1. chalcopyrite copper indium sulfide: r2SCANh (remark: without LO-TO splitting) highest Γ-point phonon frequency 328 cm⁻¹; vs experiment: highest zone-centre phonon = 328 cm⁻¹ (infrared spectroscopy)
2. cubic perovskite barium zirconate: revPBE+D3 (remark: without LO-TO splitting) highest Γ-point phonon frequency 491 cm⁻¹; vs experiment: highest zone-centre phonon = 516 cm⁻¹ (cubic perovskite, single crystal, infrared reflectivity with Kramers-Kronig analysis)
3. mercurous chloride (HgCl) (#139): PBE0 (remark: without LO-TO splitting) highest Γ-point phonon frequency 287 cm⁻¹; vs experiment: highest zone-centre phonon = 275 cm⁻¹ (Raman scattering)
4. CoTiO3 (R-3): r2SCAN+U, harmonic (remark: without LO-TO splitting) highest Γ-point phonon frequency 694 cm⁻¹; vs experiment: highest zone-centre phonon = 693 cm⁻¹ (ilmenite, single crystal, 300 K, polarized Raman scattering)
5. hexagonal cadmium sulfide: DFT (PBEsol) (remark: without LO-TO splitting) highest Γ-point phonon frequency 295 cm⁻¹; vs experiment: CdS (F-43m): highest zone-centre phonon = 246 cm⁻¹ (film, 4.1 nm, 100 K, in situ resonant Raman)
6. potassium triniobate (KNb$_{3}$O$_{8}$) (#63): SCAN (remark: without LO-TO splitting) highest Γ-point phonon frequency 999 cm⁻¹
7. hexagonal magnesium diboride: BLYP (remark: without LO-TO splitting) highest Γ-point phonon frequency 681 cm⁻¹
8. skutterudite cobalt triarsenide: vdW-DF2 (remark: without LO-TO splitting) highest Γ-point phonon frequency 256 cm⁻¹
9. rhombohedral cuprous ferrite: AM05 (remark: without LO-TO splitting) highest Γ-point phonon frequency 673 cm⁻¹; vs experiment: highest zone-centre phonon = 692 cm⁻¹ (delafossite 3R rhombohedral, single crystal, 300 K, polarized micro-Raman)
10. WOCl4 (I4): PET-MAD, harmonic, on a structure that the potential relaxed and DFT didn't (remark: without LO-TO splitting) highest Γ-point phonon frequency 842 cm⁻¹
11. alpha-lithium iridate: SCAN (remark: without LO-TO splitting) highest Γ-point phonon frequency 635 cm⁻¹; vs experiment: highest zone-centre phonon = 640 cm⁻¹ (powder, micro-Raman)
12. α-antimony telluride: r2SCANh (remark: without LO-TO splitting) highest Γ-point phonon frequency 177 cm⁻¹; vs experiment: highest zone-centre phonon = 165 cm⁻¹ (rhombohedral, Raman spectroscopy)
13. zinc chromite (ZnCr$_{2}$O$_{4}$) (#227): r2SCANh (remark: without LO-TO splitting) highest Γ-point phonon frequency 703 cm⁻¹; vs experiment: highest zone-centre phonon = 692 cm⁻¹ (cubic spinel, single crystal, Raman scattering)
14. chalcopyrite copper gallium sulfide (#122): rVV10 (remark: without LO-TO splitting) highest Γ-point phonon frequency 334 cm⁻¹; vs experiment: highest zone-centre phonon = 372 cm⁻¹ (chalcopyrite, Raman spectroscopy)
15. stannite CZTSe: rev-vdW-DF2 (remark: without LO-TO splitting) highest Γ-point phonon frequency 217 cm⁻¹; vs experiment: Cu2ZnSnSe4 (I-4): highest zone-centre phonon = 236 cm⁻¹ (powder, Raman)
16. perovskite KCuF3 (I4/mcm): r2SCAN+D3 (remark: without LO-TO splitting) highest Γ-point phonon frequency 501 cm⁻¹
17. ceria (CeO$_{2}$) (#225): MS2 (remark: without LO-TO splitting) highest Γ-point phonon frequency 435 cm⁻¹; vs experiment: highest zone-centre phonon = 464 cm⁻¹ (cubic fluorite, ceramic, 300 K, Raman scattering)
18. rock-salt calcium selenide: HSE06 hybrid DFT (remark: without LO-TO splitting) highest Γ-point phonon frequency 177 cm⁻¹; vs experiment: highest zone-centre phonon = 168 cm⁻¹ (single crystal, infrared reflection)
19. wittichenite (BiCu$_{3}$S$_{3}$): revPBE+D3 (remark: it relaxed far from the starting structure; without LO-TO splitting) highest Γ-point phonon frequency 379 cm⁻¹; vs experiment: BiCu3S3 (P212121): highest zone-centre phonon = 331 cm⁻¹ (film, Raman)
20. cubic strontium chloride: BLYP (remark: without LO-TO splitting) highest Γ-point phonon frequency 166 cm⁻¹
21. Li$_{3}$NiCoMnO$_{6}$ (#5): DFT (PBE) (remark: without LO-TO splitting) highest Γ-point phonon frequency 564 cm⁻¹
22. anti-ReO3 copper nitride: r2SCAN0 (remark: without LO-TO splitting) highest Γ-point phonon frequency 684 cm⁻¹; vs experiment: Cu3N (cubic anti-ReO3, Pm-3m): highest zone-centre phonon = 629.1 cm⁻¹ (film, FTIR reflectivity and transmissivity)
23. rock-salt lithium hydride: LAK (remark: without LO-TO splitting) highest Γ-point phonon frequency 626 cm⁻¹; vs experiment: highest zone-centre phonon = 590.4 cm⁻¹ (zone-centre TO phonon)
24. Nb2AlC MAX phase (P63/mmc): r2SCAN meta-GGA (remark: without LO-TO splitting) highest Γ-point phonon frequency 634 cm⁻¹